InCuSiO4 (space group I2_12_12_1, no. 24), pressurized to 3 GPa by r2SCAN meta-GGA -> longest center-to-vertex distance in the Si coordination polyhedron 1.640 Å, relative volume change -6.201 %
Ti2TaNi3Ge3 (space group Amm2) by PET-OMat-S (machine-learned potential) -> compression modulus 163 GPa
Al4In3NAs6 (space group R3m, no. 160), in the unit cell of Ga3Al4NAs6 by r²SCAN+rVV10 -> calculated band gap 0.00 eV
LuAl2BO6 (space group R32) by HSE06@PBE -> calculated Eg^dir 5.525 eV
aluminum nitride (space group P-6m2, no. 187) by PET-MAD-S 1.6+D3(BJ) (machine-learned potential) -> cell volume per atom 8.5 Å3/atom; vs expt.: AlN (P63mc): volume = 10.43 Å³/atom (diffraction)
Ag2ClI (space group P3m1, no. 156) by GFN1-xTB (tight binding) -> second-order elastic constant C13 31.28 GPa, second-order elastic constant C33 53.32 GPa, second-order elastic constant C44 4.89 GPa
Cr-Ru-Pt-Cd compound CrRuPt2Cd2 (space group R3m, no. 160) by PET-OMat-S (machine-learned potential) -> cell volume per atom 19.7 Å3/atom
AlInGaScO6 (space group Cm, no. 8) by TASK -> calculated Eg^dir 4.804 eV
BaSrZr2O6 (barium strontium zirconium oxide) (space group Pmm2, no. 25) by DFT (PBE) -> CBM effective mass 0.56 m_e
Ti-Nb-Co compound Ti3NbCo8 (space group P-4m2, no. 115), +1% uniaxial deformation along [110] by DFT (PBEsol) -> cell volume per atom 11.8 Å3/atom
MgCd2ZnO4 (magnesium cadmium zinc oxide) (space group Pm, no. 6), +2% uniaxial deformation along [001] by DFT (PBEsol) -> cell volume per atom 13.8 Å3/atom
V2GaN (space group P63/mmc), +2% uniaxial strain along [0001] by CHGNet 0.3.0 (machine-learned potential) -> strain energy 1.171 meV atom⁻¹, uniaxial stress (tension positive) 1.610 GPa
CdHgTe2 (cadmium mercury telluride) (space group P3m1, no. 156), +0.5% biaxial strain parallel to (0001) by PET-MAD-S 1.6+D3(BJ) (machine-learned potential) -> strain energy 0.400 meV atom⁻¹, ⟨σ∥⟩ (tension positive) 0.368 GPa
MoW3TeSe7 (space group Pm, no. 6) by MACE-MPA-0+D3(BJ) (machine-learned potential) -> cell volume per atom 21.1 Å3/atom
elpasolite YNaK2F6 by HSE06@PBE -> calculated Eg^dir 8.428 eV
insoluble anhydrite (calcium sulfate), +0.8% uniaxial deformation along [100] by DFT (PBEsol) -> CBM effective mass 0.52 m_e
HfSnTiN3 (hafnium tin titanium nitride) (space group P3m1, no. 156) by r2SCAN meta-GGA -> formation energy from the elements -1.21 eV/atom
Li2TaNbO6 (lithium tantalum niobium oxide) (space group R3, no. 146) by HSE06@PBE -> calculated band gap 5.46 eV
Co3Li4OF8 (space group Cm, no. 8), -1% biaxial strain parallel to (100) by r2SCAN meta-GGA -> largest single-site spin moment (m_max) 2.619 Bohr magnetons, strain energy 1.148 meV atom⁻¹, ⟨σ∥⟩ (tension positive) -1.981 GPa
NaLiBi2Hf4O12 (space group Pm) by DFT (PBEsol) -> cell volume per atom 12.7 Å3/atom
Au-Cu-In-Sn compound Au2CuInSn (space group P3m1, no. 156), -4.5% biaxial strain parallel to (11-20) by DFT (PBE) -> calculated band gap 0.00 eV
Hf2ZrTiN4 (hafnium zirconium titanium nitride) (space group P2/m, no. 10), -1.5% biaxial strain parallel to (001) by DFT (PBEsol) -> lattice parameter along the a axis 5.363 Å, b lattice parameter 3.106 Å, c 5.503 Å, theoretical density 10.58 g/cc, ⟨dNN⟩ 2.200 Å, shortest bond length from Ti to its first coordination sphere 2.190 Å
germanium monosulfide, 2D sheet, strained -0.75% along both in-plane axes by HSE06@PBE -> calculated Eg^dir 2.581 eV
Na2BiNbO6 (sodium bismuth niobium oxide) (space group R3, no. 146) by DFT (PBEsol) -> static dielectric constant 66.1